{"compound": "tetragonal Rb3NbO8", "space_group": "I-42m", "method": "r2SCAN", "calculated largest energy gap near the Fermi level [eV]": 3.353, "calculated highest occupied to lowest unoccupied eigenvalue gap [eV]": 3.353}
{"compound": "CdMg3S3Te", "space_group": "P3m1", "system": "neutral S vacancy (next to 3 Cd and 1 Mg), 32-atom cell", "method": "r2SCAN", "calculated largest energy gap near the Fermi level [eV]": 1.177, "calculated highest occupied to lowest unoccupied eigenvalue gap [eV]": 1.177}
{"compound": "ZnGa2S4 (zinc gallium sulfide)", "system": "In_Zn defect in a sheet, site fraction 1/4", "method": "PBE+D3", "calculated largest energy gap near the Fermi level [eV]": 1.495, "calculated highest occupied to lowest unoccupied eigenvalue gap [eV]": 0.000}
{"compound": "Ba3HfTi2O9", "space_group": "Pmm2", "system": "Sr substituting for Ba (site 1 of 2), 1 in 6", "method": "vdW-DF", "calculated largest energy gap near the Fermi level [eV]": 2.191, "calculated highest occupied to lowest unoccupied eigenvalue gap [eV]": 2.191}
{"compound": "tetragonal CsPbI3 (caesium lead triiodide)", "space_group": "I4/mcm", "system": "S_I defect (4-fold site), S doping level: 16.7%", "method": "RPBE", "calculated largest energy gap near the Fermi level [eV]": 1.113, "calculated highest occupied to lowest unoccupied eigenvalue gap [eV]": 0.000}
{"compound": "Sc2GaAlN4", "space_group": "I-4", "method": "PBE", "calculated largest energy gap near the Fermi level [eV]": 2.807, "calculated highest occupied to lowest unoccupied eigenvalue gap [eV]": 2.807}
{"compound": "rhombohedral Cd6ZnS7", "space_group": "R3", "system": "neutral V_S defect (site 3 of 3), periodic cell with 28 atoms", "method": "PBEsol0", "calculated largest energy gap near the Fermi level [eV]": 3.586, "calculated highest occupied to lowest unoccupied eigenvalue gap [eV]": 3.586}
{"compound": "monoclinic Hf3ZrS5Se3", "space_group": "Pm", "method": "PBE", "calculated largest energy gap near the Fermi level [eV]": 0.510, "calculated highest occupied to lowest unoccupied eigenvalue gap [eV]": 0.510}
{"compound": "trigonal BaI2 (barium diiodide)", "space_group": "P31m", "method": "HSEsol", "calculated largest energy gap near the Fermi level [eV]": 3.942, "calculated highest occupied to lowest unoccupied eigenvalue gap [eV]": 3.942}
{"compound": "triclinic SnSi2GeO8", "space_group": "P1", "system": "neutral V_O defect (site 6 of 8), periodic cell with 24 atoms", "method": "PBEsol", "calculated largest energy gap near the Fermi level [eV]": 3.211, "calculated highest occupied to lowest unoccupied eigenvalue gap [eV]": 3.211}
{"compound": "orthorhombic ordered Hf0.75Zr0.25O2", "space_group": "Pmm2", "method": "HSE06@PBE", "calculated largest energy gap near the Fermi level [eV]": 6.409, "calculated highest occupied to lowest unoccupied eigenvalue gap [eV]": 6.409}
{"compound": "wurtzite magnesium telluride", "system": "(0001) biaxial strain, ε∥ = -0.5%", "method": "HSE06", "calculated largest energy gap near the Fermi level [eV]": 3.198, "calculated highest occupied to lowest unoccupied eigenvalue gap [eV]": 3.198, "experimental value": "unstrained MgTe (β, wurtzite, P63mc): band gap = 3.49 eV (direct)"}
{"compound": "SnGeSe4", "space_group": "I-4", "system": "under +0.8% of biaxial strain in the (001) plane", "method": "r2SCAN+rVV10", "calculated largest energy gap near the Fermi level [eV]": 1.619, "calculated highest occupied to lowest unoccupied eigenvalue gap [eV]": 1.619}
{"compound": "trigonal TiSi5C6", "space_group": "P3m1", "system": "N_C defect (site 6 of 6), N doping level: 16.7%", "method": "r2SCAN", "remark": "doubtful: the moment doesn't fit the electron count, so bands are partly filled on this k-mesh", "calculated largest energy gap near the Fermi level [eV]": 0.458, "calculated highest occupied to lowest unoccupied eigenvalue gap [eV]": 0.000}
{"compound": "monoclinic Ge8S2Se3Te3", "space_group": "Pm", "system": "neutral Te_i defect, periodic cell with 32 atoms", "method": "HSE06@PBE", "calculated largest energy gap near the Fermi level [eV]": 0.891, "calculated highest occupied to lowest unoccupied eigenvalue gap [eV]": 0.891}
{"compound": "α-germanium(II) telluride", "system": "neutral V_Te defect, periodic cell with 32 atoms", "method": "HSEsol", "remark": "doubtful: the step to a band edge, which was taken from another method's bands, may not hold here", "calculated largest energy gap near the Fermi level [eV]": 0.528, "calculated highest occupied to lowest unoccupied eigenvalue gap [eV]": 0.528, "experimental value": "undoped GeTe (R3m): optical gap = 0.8 eV (crystalline, approximate absorption edge, probably Burstein-shifted above the true gap)"}
{"compound": "orthorhombic ordered Ga0.5Al0.5N", "space_group": "C222", "system": "neutral V_Al defect, in-plane biaxial strain of -1.5%, (110) orientation (pseudocubic {100}), 32-atom simulation cell", "method": "HSE06@PBE", "calculated largest energy gap near the Fermi level [eV]": 2.111, "calculated highest occupied to lowest unoccupied eigenvalue gap [eV]": 1.040, "net μ_spin per cell [Bohr magnetons]": 3, "maximum site-projected spin moment [Bohr magnetons]": 0.226}
{"compound": "luzonite-type Ga0.75In0.25P", "space_group": "P-43m", "system": "neutral P_In defect, periodic cell with 32 atoms", "method": "PBEsol", "calculated largest energy gap near the Fermi level [eV]": 0.575, "calculated highest occupied to lowest unoccupied eigenvalue gap [eV]": 0.138}
{"compound": "CrOCl (chromium(III) oxide chloride)", "system": "Se_Cl defect in a sheet, Se doping level: 12.5%", "method": "PBE+U", "calculated largest energy gap near the Fermi level [eV]": 0.920, "calculated highest occupied to lowest unoccupied eigenvalue gap [eV]": 0.569}
{"compound": "Ga2SeS", "space_group": "P-6m2", "system": "neutral S-on-Ga antisite (next to 1 Ga and 3 Se), 32-atom cell", "method": "rev-vdW-DF2", "remark": "doubtful", "calculated largest energy gap near the Fermi level [eV]": 0.379}
{"compound": "SnGe2SiO8", "space_group": "P2", "method": "LDA", "calculated largest energy gap near the Fermi level [eV]": 2.249, "calculated highest occupied to lowest unoccupied eigenvalue gap [eV]": 2.249}
{"compound": "orthorhombic ZrSe2 (zirconium(IV) selenide)", "space_group": "Pca2_1", "method": "PBEsol0", "calculated largest energy gap near the Fermi level [eV]": 1.769, "calculated highest occupied to lowest unoccupied eigenvalue gap [eV]": 1.769, "experimental value": "ZrSe2 (C6 (CdI2 type), P-3m1): optical gap = 1.2 eV (298 K)"}
{"compound": "trigonal WMo3SSe7", "space_group": "P3m1", "system": "neutral S_Se defect (site 2 of 7), periodic cell with 36 atoms", "method": "HSE06@PBE", "calculated largest energy gap near the Fermi level [eV]": 1.124, "calculated highest occupied to lowest unoccupied eigenvalue gap [eV]": 1.124}
{"compound": "rhombohedral MgCdSn2O6", "space_group": "R3", "system": "Ag_Mg defect, site fraction 1/4", "method": "PBEsol", "remark": "doubtful", "calculated largest energy gap near the Fermi level [eV]": 0.480}
{"compound": "orthorhombic Pb2ZrTiO6 (lead zirconate titanate 50/50)", "space_group": "Pmm2", "system": "neutral V_O defect (next to 1 Ti and 1 Zr), periodic cell with 30 atoms", "method": "PBE", "calculated largest energy gap near the Fermi level [eV]": 1.215, "calculated highest occupied to lowest unoccupied eigenvalue gap [eV]": 0.775}
{"compound": "cubic Ba2ZrTiO6", "space_group": "Fm-3m", "system": "neutral O_i defect, periodic cell with 30 atoms", "method": "SCAN", "calculated largest energy gap near the Fermi level [eV]": 2.709, "calculated highest occupied to lowest unoccupied eigenvalue gap [eV]": 2.709, "experimental value": "undoped Ba2ZrTiO6 (alloy, Pm-3m): band gap = 3.3 eV (diffuse reflectance)"}
{"compound": "NaCl-type sodium hydride", "system": "Mg_Na defect, site fraction 1/16", "method": "PBEsol", "calculated largest energy gap near the Fermi level [eV]": 2.934, "calculated highest occupied to lowest unoccupied eigenvalue gap [eV]": 0.000}
{"compound": "rock salt magnesium selenide", "space_group": "Fm-3m", "system": "P_Se defect, site fraction 1/27", "method": "PBE", "calculated largest energy gap near the Fermi level [eV]": 1.553, "calculated highest occupied to lowest unoccupied eigenvalue gap [eV]": 0.000, "experimental value": "undoped MgSe (zinc blende, F-43m): band gap = 4.05 eV (300 K)"}
{"compound": "trigonal InGa2N3", "space_group": "P3m1", "system": "Sb_In defect (site 2 of 2), site fraction 1/6", "method": "PBE0@PBE", "calculated largest energy gap near the Fermi level [eV]": 1.964, "calculated highest occupied to lowest unoccupied eigenvalue gap [eV]": 1.964}
{"compound": "4H-zinc monosulfide", "system": "Al_Zn defect (site 2 of 2), Al doping level: 6.25%", "method": "LAK", "calculated largest energy gap near the Fermi level [eV]": 2.995, "calculated highest occupied to lowest unoccupied eigenvalue gap [eV]": 0.000, "experimental value": "undoped ZnS (4H, P63mc): band gap = 3.85 eV"}
{"compound": "tetragonal BiOBr", "space_group": "P4/nmm", "method": "HSEsol", "calculated largest energy gap near the Fermi level [eV]": 2.930, "calculated highest occupied to lowest unoccupied eigenvalue gap [eV]": 2.930, "experimental value": "band gap = 2.8 eV (matlockite (PbFCl type), approximate)"}
{"compound": "monoclinic GeSi2N4", "space_group": "P2_1/m", "method": "B3LYP", "calculated largest energy gap near the Fermi level [eV]": 5.547, "calculated highest occupied to lowest unoccupied eigenvalue gap [eV]": 5.547}